Crystal & Symmetry & Case & expt. & Method & Heat of formation [eV atom⁻¹] \\
\hline
Fe4Ni3 & P-1 & - & - & DFT-r2SCAN & -0.1 \\
lithium metasilicate & Cmc21 & - & formation enthalpy = -1653 kJ/mol (orthorhombic) & DFT-r2SCAN & -2.7 \\
Sr2YN2 & R-3m & - & - & DFT-r2SCAN & -1.1 \\
NaAgGeS3 & Cc & - & - & DFT-r2SCAN & -0.6 \\
ScNiGa2 & Cmcm & - & - & DFT-r2SCAN & -0.7 \\
bismuth telluride & C2/m & - & Bi2Te3 (R-3m): formation enthalpy = -79.21 kJ/mol (powder, 298 K, EMF of concentration cells) & optB86b-vdW & -0.2 \\
Ag5In12Sn & I422 & - & - & DFT-r2SCAN & 0.0 \\
Na3Ca4(PO4)3(TeO3) & P63 & - & - & r2SCAN+rVV10 & -2.8 \\
Ta5VRe4 & P4/mmm & - & - & DFT-r2SCAN & -0.4 \\
Ta3S4 & P-6m2 & no spin & - & DFT-r2SCAN & -1.0 \\
YIn2S4 & Imma & - & - & r2SCAN+rVV10 & -1.2 \\
Sr2Mn2OSe2F2 & I4/mmm & - & - & DFT-r2SCAN & -2.6 \\
Ba15O14 & Fmmm & - & - & optB86b-vdW & -2.6 \\
NdZn3Pb & I4mm & - & - & DFT-PBEsol & -0.3 \\
ScGaO3 & R3m & - & - & DFT-r2SCAN & -2.9 \\
ZrNb2WO4(AsO4)4 & Pm & - & - & r2SCAN+rVV10 & -2.1 \\